formula & space group & case & expt. & functional & result \\
\hline
sodium copper fluoride (Na2CuF4) & No. 14 & - & - & PBE & largest spin moment on one atom 0.699 μB \\
cobalt chloride (CoCl2) & - & free-standing 2D crystal & - & PW91 & largest spin moment on one atom 2.499 μB \\
Na4IrO4 & I4/m & - & - & PBEsol & largest spin moment on one atom 1.169 μB \\
vanadium sulfide (VS2) & No. 205 & - & - & HSE06 & largest spin moment on one atom 2.307 μB \\
thiospinel MgCr2S4 & - & at 5 GPa & - & LDA & largest spin moment on one atom 2.741 μB \\
hafnium titanium vanadium oxide (Hf2TiVO8) & No. 6 & +1.5% (010) biaxial strain & - & PBEsol & largest spin moment on one atom 0.922 μB; energy relative to the unstrained cell 5.234 meV/atom; mean in-plane stress, positive in tension 3.205 GPa \\
Cl1 Cr1 P1 & - & free-standing 2D crystal, uniaxial strain of +1% in the sheet plane, transverse to the shortest primitive vector & - & HSEsol & largest spin moment on one atom 2.865 μB \\
Ca1 Fe1 O1 S1 & No. 36 & (001) plane strained biaxially by -1.5%, remaining dimensions unchanged & - & PBE & largest spin moment on one atom 2.946 μB; energy relative to the unstrained cell 4.344 meV/atom; mean in-plane stress, positive in tension -2.648 GPa \\
thallium lithium iron fluoride (Tl2LiFeF6) & No. 164 & - & - & AM05 & largest spin moment on one atom 4.098 μB \\
Ag2 Cr5 Ge4 O14 & No. 1 & - & - & r2SCAN & largest spin moment on one atom 3.670 μB \\
Mn2TeSe2O8 & C2/c & - & - & r2SCAN & largest spin moment on one atom 4.550 μB \\
Li2CoMn3O8 & R3m & -0.5% biaxial strain in the (0001) plane & - & PBEsol+U & largest spin moment on one atom 3.021 μB \\
barium indium vanadium oxide (Ba2InVO6) & No. 164 & - & - & PBE+U & largest spin moment on one atom 0.000 μB \\
rutile MoO2 & No. 136 & initially in the rutile phase & - & r2SCAN & largest spin moment on one atom 1.196 μB \\
CoTeO3 & Pnma & - & - & r2SCAN & largest spin moment on one atom 2.690 μB \\
Mn2SSe & R-3m & - & - & BLYP & largest spin moment on one atom 3.928 μB \\
SrFe2P4O14 & P-1 & spins ferromagnetic & - & r2SCAN & largest spin moment on one atom 3.989 μB \\
sodium iron oxide (NaFeO2) & No. 12 & -2% [001] uniaxial strain & unstrained NaFeO2 (β, Pna21): ordered moment 4.2 μB (for Fe, 290 K) & r2SCAN & largest spin moment on one atom 4.066 μB \\
Fe4WTeO12 & Cmmm & - & - & HSEsol & largest spin moment on one atom 0.881 μB \\
tetragonal Sr2NiMoO6 & - & +1% [100] uniaxial strain & unstrained Sr2NiMoO6 (I4/m): ordered moment 1.92 μB (for Ni, 2 K, neutron powder diffraction) & r²SCAN+rVV10 & largest spin moment on one atom 1.673 μB \\
Ge1 Ni4 O8 Ti1 & No. 216 & (111) plane strained biaxially by +2.25%, remaining dimensions unchanged & - & PBEsol & largest spin moment on one atom 1.528 μB; mean in-plane stress, positive in tension 9.251 GPa \\
MoVS3Te & P3m1 & - & - & PBE+D3(BJ) & largest spin moment on one atom 0.602 μB \\
strontium manganese iron oxide (Sr3MnFeO6) & No. 167 & - & - & r2SCAN & largest spin moment on one atom 3.720 μB \\
silver manganese osmium oxide (AgMnOsO4) & No. 91 & - & - & PBE+U & largest spin moment on one atom 4.510 μB \\
Gd3MnFeC6 & P63/m & - & - & PBE+U & largest spin moment on one atom 6.900 μB \\
manganese sulfide (MnS) & No. 119 & - & MnS (α, Fm-3m): ordered moment 5 μB (for Mn, low temperature, neutron diffraction) & HSE06 & largest spin moment on one atom 4.205 μB \\
potassium sodium manganese oxide (K3NaMnO4) & No. 15 & - & - & PBE+U & largest spin moment on one atom 3.790 μB \\
LiFeGe2O6 & C2/c & - & LiFeGe2O6 (P21/c): ordered moment 4.48 μB (for Fe, at 1.5 K, by neutron diffraction) & r2SCAN & largest spin moment on one atom 4.160 μB \\
cobalt silver fluoride (Co5AgF12) & No. 65 & - & - & PBE+U & largest spin moment on one atom 2.840 μB \\
titanium vanadium oxide (Ti3VO8) & No. 21 & -3% [100] uniaxial strain & - & PBEsol & largest spin moment on one atom 0.840 μB; energy relative to the unstrained cell 5.210 meV/atom; uniaxial stress, positive in tension -4.800 GPa \\
MgMnSe2 & Cm & on the lattice of MgMnS2 & - & SCAN & largest spin moment on one atom 4.345 μB \\
trirutile-type NiTa2O6 & - & FM & NiTa2O6 (P42/mnm): ordered moment 1.93 μB (for Ni, at 2 K, by neutron diffraction, on a powder) & r²SCAN0 & largest spin moment on one atom 1.757 μB \\